Calculated properties

r2SCAN+D3(BJ) gives Hf2S2SeTe (space group No. 8) a N(E) within ~0.4 eV of E_F of 0.153 states/eV per atom.
PET-OMAD-S (machine-learned potential) gives AlGaSbAs (space group No. 7) (2 + 2 superlattice) a bulk modulus of 56 GPa.
GGA-PBE predicts that Zr2MoWGe4Si4 (space group Pmm2) (1 + 1 superlattice) has an atomic volume of 15.9 Å3/atom.
MACE-MPA-0 (machine-learned potential) gives Cu2MgSi (space group No. 194) a bulk modulus of 91 GPa.
GGA-PBE predicts that Mg2SeS (space group No. 123) (1 + 1 superlattice) has a calculated band gap of 2.15 eV.
GGA-PBEsol predicts that NiCoGeSi (space group No. 6) has a formation energy from the elements of -0.48 eV/atom.
GGA-PBE predicts that SnVSe2S2 (space group No. 156) (2 + 2 superlattice) has a calculated band gap of 0.00 eV.
PET-OMat-S (machine-learned potential) gives SiGe (space group No. 119) (3 + 3 superlattice) an atomic volume of 22.0 Å3/atom.
GGA-PBE predicts that Ta4Si3Ge (space group Pmmm) (remark: doubtful: it includes the strain energy of another functional's geometry) has a formation energy from the elements of -0.17 eV/atom.
PBE+D3(BJ) gives AlInNAs (space group No. 25) a N(E) within ~0.4 eV of E_F of 0.261 states/eV per atom.
r2SCAN meta-GGA predicts that Zn2SeS (space group No. 156) (4 + 4 superlattice) has an electron effective mass m* of 0.16 mₑ.
HSE06@PBE gives a sheet of InS an IP of 6.92 eV.
PBE+D3(BJ) predicts that SnTaSe4 (space group No. 10) has a formation energy from the elements of -0.54 eV/atom.
DFT-LDA gives cubic antiperovskite lithium oxychloride an atomic volume of 11.0 Å3/atom.
r2SCAN meta-GGA predicts that a two-dimensional crystal of InSbSe2Te (two layers, parallel, Te over In) (remark: doubtful) has an IP of 5.87 eV.
r2SCAN+D3(BJ) gives a two-dimensional crystal of GaInS2 a formation energy from the elements of -0.70 eV/atom.
DFT-LDA predicts that a two-dimensional crystal of cadmium(II) chloride (two layers, parallel, Cl over Cd) has a bilayer E_bind per unit area of 0.115 J/m2.
PET-MAD-S 1.6 (machine-learned potential) predicts that Ir4RuTiW2 (space group No. 25) (2 + 2 superlattice) has an atomic volume of 14.7 Å3/atom.
PET-OMat-S (machine-learned potential) gives TiMn2Co4Sb (space group No. 123) (1 + 1 superlattice) an atomic volume of 13.0 Å3/atom.
PBE+D3(BJ) gives a sheet of PtTe2 (two layers, parallel, Te over Te) a calculated band gap of 0.27 eV.
MACE-MPA-0 (machine-learned potential) predicts that Co2Al2WTi (space group No. 115) (2 + 2 superlattice) has an atomic volume of 13.4 Å3/atom.
PBEsol+D3 gives a two-dimensional crystal of SbGaSe2Te (remark: doubtful: the gap is so narrow that the bands may be crossed or inverted) a calculated lowest direct band-gap energy E_dir of 0.925 eV.
r2SCAN meta-GGA predicts that Zn4Ni2PtPd (space group No. 47) (1 + 1 superlattice) has a formation energy from the elements of -0.42 eV/atom.
r2SCAN meta-GGA predicts that Ta2CN (space group P-62m) (1 + 1 superlattice) has an atomic volume of 11.8 Å3/atom.
r2SCAN meta-GGA gives Zn2HgCdS2Se2 (space group No. 156) (1 + 1 superlattice) a formation energy from the elements of -0.68 eV/atom.
r2SCAN meta-GGA predicts that NiCoFeMn (space group No. 59) (1 + 1 superlattice) (remark: doubtful: it includes the strain energy of another functional's geometry) has a formation energy from the elements of -0.03 eV/atom.
SCAN predicts that VWTaTiC2 (space group No. 6) (1 + 1 superlattice) has a N(E) within ~0.4 eV of E_F of 0.394 states/eV per atom.
GGA-PBEsol gives hP12-tungsten diboride a N(E) within ~0.4 eV of E_F of 0.264 states/eV per atom.
Experiment gives AuEr (Cmcm) a volume of 22.59 Å³/atom (diffraction). GGA-PBEsol gives AuEr (space group No. 63) an atomic volume of 23.3 Å3/atom.
vdW-DF-cx predicts that W2Ti (space group No. 69) has a N(E) within ~0.4 eV of E_F of 0.940 states/eV per atom.
GGA-PBE predicts that WMoGe2Si2 (space group No. 99) (1 + 1 superlattice) has a formation energy from the elements of -0.20 eV/atom.
MACE-MPA-0 (machine-learned potential) predicts that GaAlCO (space group No. 156) (3 + 3 superlattice) has a bulk modulus of 126 GPa.